According to DFT-PBEsol, BiSb3S6 (No. 15) has a ρ of 5.556 g/cm³, a mean NN distance of 2.615 Å, a unit-cell edge length a of 6.575 Å, a b of 19.21 Å, a unit-cell edge length c of 7.424 Å and a lattice parameter β (conventional cell) of 102.3 deg.
At the DFT (r2SCAN) level, MoAl5 (No. 167) shows a ρ of 4.216 g/cm³, a mean NN distance of 2.713 Å, a unit-cell edge length a of 4.901 Å, a unit-cell edge length c of 26.23 Å and a shortest Mo nearest-neighbor distance of 2.714 Å. In the lab, it shows a = 4.951, c = 26.23 Å (diffraction). In the lab, MoAl5 (phase not stated) shows a density of 3.981 g/cm³ (X-ray).